Computed values

r2SCAN gives TiS (P63/mmc) a V/N of 15 Å³/atom. Experiment gives it a volume of 15.18 Å³/atom (diffraction). PBE gives monoclinic ordered Hg0.4Zn0.6Te0.2S0.4Se0.4 (Pm) a V/N of 26 Å³/atom. PET-OMAD-S (machine-learned potential) predicts that hexagonal molybdenum diboride (P6_3/mmc) has a V/N of 9 Å³/atom. In experiments on MoB2 (P6/mmm), the volume is 8.36 Å³/atom (diffraction). PBEsol gives orthorhombic GaNi2Sb (Pmn2_1) a V/N of 15 Å³/atom. PBE predicts that TiCoSi (Pnma) has a V/N of 13 Å³/atom. PBE gives monoclinic ordered In0.75Al0.25N (Pm) a V/N of 15 Å³/atom. LDA predicts that LaPd2AsP (I4mm) has a V/N of 18 Å³/atom. PBE gives monoclinic Cu4LaCaGe4 (C2/m) a V/N of 18 Å³/atom. SevenNet-0 (machine-learned potential) gives ScAlO3 (R3c) a V/N of 10 Å³/atom. Measurements on ScAlO3 (Pnma) find a volume of 9.30 Å³/atom (283 K, diffraction). PET-OMAD-S+D3(BJ) (machine-learned potential) predicts that monoclinic ordered Hf0.5Zr0.5Se2 (P2/c) has a V/N of 23 Å³/atom. PBE predicts that cubic HgSr (Pm-3m) has a V/N of 32 Å³/atom. Measurements on it find a volume of 30.93 Å³/atom (diffraction). PBE predicts that rutile iridium oxide has a V/N of 11 Å³/atom. When it is measured, the volume is 10.68 Å³/atom (diffraction). PBEsol predicts that wurtzite ZnSe (P63mc) has a V/N of 22 Å³/atom. In experiments on ZnSe (P63mc), the volume is 22.39 Å³/atom (diffraction). PBEsol predicts that rhombohedral CuNa4KSb2 (R-3m) has a V/N of 28 Å³/atom. LDA gives orthorhombic NiGe (Pnma) a V/N of 13 Å³/atom. Measurements on it find a volume of 13.40 Å³/atom (diffraction). r2SCAN predicts that ThGe2 (Cmmm) has a V/N of 24 Å³/atom.